{"formula": "SmNi2P2", "sg": "Fmmm", "xc": "HSEsol", "mean atomic volume [A^3/atom]": 14}
{"formula": "YCu2P2", "sg": "P-3m1", "xc": "r2SCAN", "ρλ product along [001] [10⁻¹⁶ Ω m²]": 12.44}
{"formula": "NbAu3", "sg": "Pmmn", "xc": "PBEsol", "mean atomic volume [A^3/atom]": 17}
{"formula": "TiMoAl", "sg": "P63/mmc", "xc": "PBEsol", "in-plane ρ0 × λ (⊥ c) [10⁻¹⁶ Ω m²]": 11.54, "ρλ product along [001] [10⁻¹⁶ Ω m²]": 16.53, "Poisson's ratio νH in the Hill approximation": 0.333, "longitudinal sound speed in the polycrystalline material [km s⁻¹]": 6.441, "vt (polycrystal) [km s⁻¹]": 3.226, "Debye temperature from elastic constants [K]": 434.3}
{"formula": "Mg3ZnO4", "sg": "Pmmm", "case": "-1% uniaxial strain along [010]", "xc": "HSE06+BSE", "real part of the complex refractive index at 589 nm with excitonic effects": 1.910}
{"formula": "VRhZn", "sg": "P4/nmm", "xc": "r2SCAN", "mean atomic volume [A^3/atom]": 13}
{"formula": "Al4NAs3", "sg": "Amm2", "case": "(001) biaxial strain, ε = +0.5%", "xc": "r²SCAN+D4", "remark": "doubtful: the average over energy may be far from the value at the Fermi level itself, and can even change the other way", "DOS near EF (about ±0.2 eV) [states/eV per atom]": 0.078}
{"formula": "W2Al", "sg": "P-3m1", "xc": "LDA", "remark": "without LO-TO splitting", "maximum zone-center phonon frequency (no LO-TO splitting) [cm^-1]": 313}
{"formula": "Hf2SiP3", "sg": "P-4m2", "xc": "PBEsol", "lowest Γ-point phonon frequency excluding acoustic modes (imaginary reported as negative) [cm^-1]": 80.30}
{"formula": "iron distannide", "sg": "P4/mmm", "xc": "optB88-vdW", "DOS near EF (about ±0.4 eV) [states/eV per atom]": 0.766, "spin polarization P close to the Fermi level [%]": -45.34, "largest on-site spin moment [μB]": 1.870, "measured": "FeSn2 (I4/mcm): ordered moment = 1.7 μB (for Fe, at 5 K)"}
{"formula": "Rb2LiIrBr6", "sg": "P-3m1", "xc": "TM", "mean atomic volume [A^3/atom]": 29}
{"formula": "GaSc3SeTe5", "sg": "Pm", "xc": "SCAN+rVV10", "DOS near EF (about ±0.2 eV) [states/eV per atom]": 0.093}
{"formula": "Sr2Ag", "sg": "Pnnm", "case": "at 1 GPa", "xc": "PBEsol", "lowest Γ-point phonon frequency excluding acoustic modes (imaginary reported as negative) [cm^-1]": 36.97}
{"formula": "Ba2TeO", "sg": "P4/mmm", "xc": "revPBE0", "remark": "doubtful: it includes the strain energy of another functional's geometry", "ΔH_mix relative to BaO (Fm-3m) and BaTe (Fm-3m) [meV/atom]": 536.5}
{"formula": "LaCuSi3", "sg": "Fmm2", "xc": "r2SCAN", "mean atomic volume [A^3/atom]": 18}
{"formula": "CdSn2I3Br3", "sg": "Cm", "xc": "rVV10", "electron effective mass [m0]": 0.39}
{"formula": "W2Ta3", "sg": "C2/m", "xc": "HSE06", "calculated E_gap [eV]": 0.0}
{"formula": "B2NP", "sg": "P-4m2", "xc": "vdW-DF2", "compression modulus [GPa]": 207}
{"formula": "Sc2RuZn2", "sg": "I4/mmm", "xc": "PBEsol", "E_f [eV per atom]": -0.4}
{"formula": "Ba4PbTe5", "sg": "I4/mmm", "xc": "BLYP", "electron effective mass [m0]": 0.21}
{"formula": "TiGeO4", "sg": "Cmmm", "case": "at 15 GPa", "xc": "PBEsol", "remark": "without LO-TO splitting", "maximum zone-center phonon frequency (no LO-TO splitting) [cm^-1]": 872}
{"formula": "AgTlSnClF5", "sg": "P1", "xc": "PBEsol", "electron effective mass [m0]": 0.79}
{"formula": "LiAg2SbS4", "sg": "I-4", "xc": "LDA", "remark": "without LO-TO splitting", "maximum zone-center phonon frequency (no LO-TO splitting) [cm^-1]": 424}
{"formula": "W2ReS5Te", "sg": "Cm", "xc": "LAK", "DOS near EF (about ±0.2 eV) [states/eV per atom]": 0.441}
{"formula": "tantalum phosphide", "sg": "I41md", "xc": "HSE06", "lowest Γ-point phonon frequency excluding acoustic modes (imaginary reported as negative) [cm^-1]": 145.8}
{"formula": "BaRu", "sg": "P63/mmc", "xc": "r2SCAN", "DOS near EF (about ±0.2 eV) [states/eV per atom]": 1.437, "⟨vF⟩ [10⁵ m/s]": 3.470, "isotropically averaged Drude plasma energy [eV]": 5.321, "free-carrier plasma energy in the ab plane [eV]": 1.821, "Drude plasma energy ħω_p along the c axis [eV]": 8.849, "(ρλ)_avg over directions [10⁻¹⁶ Ω m²]": 11.71}
{"formula": "NbIrCuAl", "sg": "F-43m", "xc": "RPA@PBEsol", "remark": "doubtful: it includes the strain energy of another functional's geometry", "E_f [eV per atom]": -0.5}
{"formula": "Au6Sb3Te2Se", "sg": "Cm", "xc": "LDA", "mean atomic volume [A^3/atom]": 22}
{"formula": "LaAgMgGa4", "sg": "P4/mmm", "xc": "HSE06", "DOS near EF (about ±0.2 eV) [states/eV per atom]": 0.371, "shear modulus (VRH average) [GPa]": 37.15, "Young's modulus (Voigt–Reuss–Hill average) [GPa]": 92.72, "elastic stiffness c11 [GPa]": 104.9, "elastic stiffness c12 [GPa]": 25.21, "elastic stiffness c13 [GPa]": 39.05}
{"formula": "Sc3SbTe2", "sg": "Immm", "xc": "PBEsol", "remark": "without LO-TO splitting", "maximum zone-center phonon frequency (no LO-TO splitting) [cm^-1]": 227}
{"formula": "Ga3N2Sb", "sg": "Cm", "xc": "mBEEF", "remark": "doubtful: it includes the strain energy of another functional's geometry", "E_f [eV per atom]": -0.1}
{"formula": "ordered ScP0.25As0.75", "sg": "Cmmm", "case": "+3% strain along the [010] axis, no transverse cell relaxation", "xc": "r2SCAN", "remark": "without LO-TO splitting", "maximum zone-center phonon frequency (no LO-TO splitting) [cm^-1]": 291}